Calculated properties

formula; space group; system; method; remark; result; experiment
HfTiS2Se2; -; sheet, +0.5% uniaxial strain along a shortest lattice vector; r2SCAN; -; in-plane strain perpendicular to the loading direction -0.140 %; -
In3AlGaN5; Cm; -; PBEsol; doubtful; hole conductivity effective mass (directional harmonic mean) 0.169 m_e; -
Al4Ni2Ti3; C222, #21; on the lattice of W3Ni2Al4; PBEsol; -; electronic density of states near the Fermi level (within about 0.2 eV) 0.968 states/eV per atom; -
shandite-type Sn2Co3S2; -; -3% biaxial strain in the (11-20) plane; PET-OMat-S (machine-learned potential); -; "elastic strain energy 18.52 meV atom⁻¹; average in-plane stress (tensile positive) -6.537 GPa"; -
CuC2N2S2; P-1, #2; -; r²SCAN+D4; -; theoretical E_gap 0.00 eV; optical gap = 1.3 eV (give or take 0.1, at an unstated temperature, by diffuse reflectance, on a powder)
Sc2Ge2Se5; -; nanosheet, +1% biaxial strain in its plane; LDA; -; E_vac − E_CBM 5.20 eV; -
rutile TiO2; P42/mnm; -2% biaxial strain in the (001) plane; PBEsol; without LO-TO splitting; highest Γ-point phonon frequency 834 cm⁻¹; unstrained TiO2 (rutile, P42/mnm): highest zone-centre phonon = 826 cm⁻¹ (Raman-active B2g mode)
AlB3N3As; Imm2; -; LDA; -; theoretical direct gap E_g,dir 2.001 eV; -
Ti2Ba3O7; Fmm2, #42; -1% biaxial strain in the (001) plane; r²SCAN+rVV10; -; effective mass of electrons 0.87 m_e; -
SiO2; Fd-3m; -; MACE-MPA-0 (machine-learned potential); -; ΔE_f -2.97 eV per atom; formation enthalpy = -209.3 kcal/mol (β-cristobalite, 298 K)
ST12 germanium; -; +2.4% uniaxial strain along [110]; Tersoff (force field); -; "elastic strain energy 2.567 meV atom⁻¹; uniaxial stress σ (positive in tension) 1.595 GPa"; -
AlCu; P-6m2; -2% uniaxial strain along [1-100]; r2SCAN; -; "electronic density of states near the Fermi level (within about 0.2 eV) 0.213 states/eV per atom; average Fermi velocity 8.475 10⁵ m/s; elastic strain energy 2.335 meV atom⁻¹; uniaxial stress σ (positive in tension) -3.153 GPa"; -
ordered ZnSe0.2Te0.8; Imm2, #44; -; LDA; -; theoretical E_gap 1.11 eV; -
TaTe2 (tantalum ditelluride); R-3m, #166; +3% uniaxial strain along [11-20]; r²SCAN+rVV10; without LO-TO splitting; highest Γ-point phonon frequency 215 cm⁻¹; -
Sn2Ge3SiN8; Pm; -; PET-MAD-S 1.6 (machine-learned potential); -; bulk modulus B_0 143 GPa; -
NiCo2Fe3; P4/mmm, #123; -1.2% biaxial strain in the (001) plane; PBEsol; -; "unit-cell edge length a 2.815 angstrom; unit cell dimension c 8.366 angstrom; density ρ 8.621 g/cm^3; average nearest-neighbour interatomic distance 2.425 angstrom; shortest center-to-vertex distance in the Co coordination polyhedron 2.421 angstrom; distance from cobalt to the furthest atom in its first coordination sphere 2.815 angstrom"; -
ZrTi3S8; -; sheet; HSE06; -; E_vac − E_CBM 5.46 eV; -
Pb2TlCsF6; R3, #146; -; PBE; -; atomic volume 22.5 Å3/atom; -
ordered Cd0.5Hg0.5S; P-4m2, #115; +2% uniaxial strain along [110]; MACE-MPA-0 (machine-learned potential); without LO-TO splitting; highest Γ-point phonon frequency 253 cm⁻¹; -
Ru3Ir; Pm-3m, #221; -; PET-OMat-S (machine-learned potential); without LO-TO splitting; highest Γ-point phonon frequency 158 cm⁻¹; -
WMo6; Fmmm; -1% biaxial strain in the (010) plane; PET-MAD-S 1.6 (machine-learned potential); -; "elastic strain energy 3.467 meV atom⁻¹; average in-plane stress (tensile positive) -3.595 GPa"; -
Ge2Sn3SiN8; Pm, #6; -; PBE; -; atomic volume 14.5 Å3/atom; -
ordered Mg0.75Zn0.25O; P4/mmm, #123; -; revPBE; doubtful: it includes the strain energy of another functional's geometry; ΔE_f -2.17 eV per atom; -
CdO; P42/mnm; -; r2SCAN; doubtful: the gap is so narrow that the bands may be crossed or inverted; theoretical E_gap 0.14 eV; CdO (Fm-3m): optical gap = 2.5 eV
NbMoPt4Si6; Pm; -0.5% uniaxial strain along [010]; PBEsol; -; "electronic density of states near the Fermi level (within about 0.4 eV) 0.222 states/eV per atom; elastic strain energy 0.226 meV atom⁻¹; uniaxial stress σ (positive in tension) -0.966 GPa"; -
Al2NiTi; Fm-3m, #225; at 4.5 GPa; r2SCAN; doubtful; magnetization M 0.47 μB/atom; -
AlGaNAs; Pmm2, #25; +1.5% uniaxial strain along [100]; LDA; doubtful; electronic density of states near the Fermi level (within about 0.2 eV) 0.153 states/eV per atom; -
L10 CuAu; -; -0.5% biaxial strain in the (001) plane; PBE+SOC; -; theoretical E_gap 0.00 eV; -
YIn2AlN4; P2/m; -; PET-OMAD-S (machine-learned potential); -; lowest q = 0 optical phonon frequency ν_opt (minus sign if imaginary) -110.8 cm⁻¹; -
AgYCs2F6; Fm-3m, #225; +1.5% biaxial strain in the (110) plane; PBE; -; "density ρ 4.567 g/cm^3; average nearest-neighbour interatomic distance 2.436 angstrom; shortest center-to-vertex distance in the Ag coordination polyhedron 2.504 angstrom; distance from silver to the furthest atom in its first coordination sphere 2.577 angstrom; ε_zz (z normal to the (110) plane) -1.665 %"; -
ordered SnS0.5Se1.5; P-3m1, #164; -2% uniaxial strain along [1-100]; MACE-MPA-0+D3(BJ) (machine-learned potential); -; atomic volume 24.6 Å3/atom; -
1T-titanium ditelluride; -; -2.4% biaxial strain in the (0001) plane, other dimensions held; r²SCAN+D3(BJ); -; "electronic density of states near the Fermi level (within about 0.2 eV) 0.422 states/eV per atom; average Fermi velocity 4.564 10⁵ m/s; elastic strain energy 11.21 meV atom⁻¹; average in-plane stress (tensile positive) -2.788 GPa"; -